Simulation summary

Compound; Symmetry; System; Theory; Remark; Result; experiment
cubic LaPbAlNbO6; No. 216; (001) in-plane biaxial strain of -3%; r2SCAN+rVV10; -; near-Fermi-level density of states (DOS, window half-width ≈ 0.2 eV) 0.467 states/eV per atom; -
orthorhombic TaW; No. 65; -; r2SCAN+rVV10; -; "DOS at EF 0.720 states/eV per atom; avg. Fermi velocity vF 6.580 10⁵ m/s"; -
IrRhCu6; P-6m2; at 4 GPa; DFT (r2SCAN); -; theoretical band gap 0.00 eV; -
orthorhombic PdAuIn8; No. 21; -; PET-OMAD-S (machine-learned potential); without LO-TO splitting; ω_max(Γ) 162 cm^-1; -
tetragonal Ni9Pt2Co; No. 123; -; MACE-MPA-0 (machine-learned potential); -; volume per atom 11.8 Å^3/atom; -
C15 ScNi2; -; (001) in-plane biaxial strain of +0.5%; PET-OMAD-S (machine-learned potential); -; "elastic strain energy 0.436 meV/atom; average in-plane normal stress (+ tensile, − compressive) 1.047 GPa"; -
w-InN; -; (0001) plane strained biaxially by +3%, remaining dimensions unchanged; DFT (PBEsol); without LO-TO splitting; ω_max(Γ) 520 cm^-1; InN (F-43m): highest zone-centre phonon 457 cm⁻¹ (film, Raman scattering)
monoclinic ordered ScIn0.5Ga0.5S3; No. 8; (001) in-plane biaxial strain of -2%; DFT-LDA; -; CBM effective mass 0.53 m_0; -